Calculated properties

compound; symmetry; theory; volume per atom [Å³/atom]; lab value
Pt2YO4; I41/a; DFT-r2SCAN; 12; -
Mn2TiNa2As2O2; I4/mmm; DFT-r2SCAN; 15; -
HfLi2O3; C2/c; DFT-r2SCAN; 10; -
Ti6SnN3; P63/mmc; DFT-r2SCAN; 13; -
Zr2HfO3; P-62c; DFT-r2SCAN; 13; -
Tc4N; C2/m; DFT-r2SCAN; 13; -
RhCoFeMn; F-43m; DFT-r2SCAN; 13; -
TeO3; P-31c; r2SCAN+rVV10; 11; TeO3 (R-3c): volume = 11.35 Å³/atom (diffraction)
MoWB; Fmmm; DFT-r2SCAN; 12; -
AlWO4; C2/m; DFT-r2SCAN; 10; volume = 9.78 Å³/atom (diffraction)
InZn2LiO4; R-3m; DFT-r2SCAN; 11; -
Nb2PS; Imm2; DFT-r2SCAN; 16; -
Nb6CN2; P312; r2SCAN+rVV10; 14; -
TaTiC; P-3m1; DFT-r2SCAN; 14; -
SnBa9O10; P21; DFT-PBEsol; 20; -
W5V3Ti2Sc2B8C4; Amm2; DFT-PBEsol; 10; -